MgHfCl6 (P-31c, trigonal); HSE06 hybrid DFT; theoretical energy band gap: 5.42 eV
Ga2SeS (P-3m1, trigonal); HSE06+D3; formation energy: -0.71 eV/atom
Co2CuGe2 (Pmma, orthorhombic), (211) facet; r2SCAN meta-GGA; vacuum work function: 4.72 eV
Y2Zr3Si4 (P4_12_12, tetragonal), (103) facet; r2SCAN+rVV10; vacuum work function: 3.62 eV
La8Hf15Ir16Au (P-4m2, tetragonal); r2SCAN meta-GGA; magnetic moment per atom: 0.00 Bohr magnetons per atom
Ba5Ag2Au2 (Cmce, orthorhombic); r2SCAN meta-GGA; magnetic moment per atom: 0.00 Bohr magnetons per atom
kotulskite (PdTe); r2SCAN meta-GGA (remark: with most of the surface rearranged); elongation of the Wulff polyhedron: 1.17; ECS flatness: 1; weighted surface energy of the Wulff shape: 0.43 J/m^2; energy of formation of a 5 nm nanocrystal: -0.276 eV/atom; Wulff shape sphericity Ψ: 0.92
Ti4N (Cmmm, orthorhombic), (010) facet; r2SCAN+rVV10; vacuum work function: 3.96 eV
ZnAl2S4 (I-4, tetragonal), (121) facet; r2SCAN meta-GGA; surface energy: 0.77 J/m^2
Sr8VMn15Sb16 (Cm, monoclinic); r2SCAN+rVV10; bulk elastic modulus: 46 GPa
CoCrO4 (Cmcm); HSE06 hybrid DFT; magnetic moment per atom: 0.00 Bohr magnetons per atom
DyIr2Si2 (I4/mmm); r2SCAN meta-GGA; formation energy: -1.19 eV/atom
YWO4 (Cmmm, orthorhombic), (010) facet; r2SCAN meta-GGA; surface energy: 0.91 J/m^2
trigonal Te (P3121); HSE06 hybrid DFT; theoretical Eg^dir: 0.63 eV; theoretical band gap including spin-orbit coupling: 0.38 eV; vs measured: band gap = 0.33 eV (hexagonal), band gap = 0.33 eV
Gd2SCl4 (C2/c, monoclinic); an estimate of Ce³⁺'s light (r2SCAN+U ΔSCF and a learned potential's force constants, scaled to measurement); estimated Ce³⁺ 5d–4f photoluminescence (PL) energy: 3.22 eV
LiAg7Cr8Hf8S32 (Fmm2, orthorhombic); r2SCAN meta-GGA; magnetic moment per atom: 0.00 Bohr magnetons per atom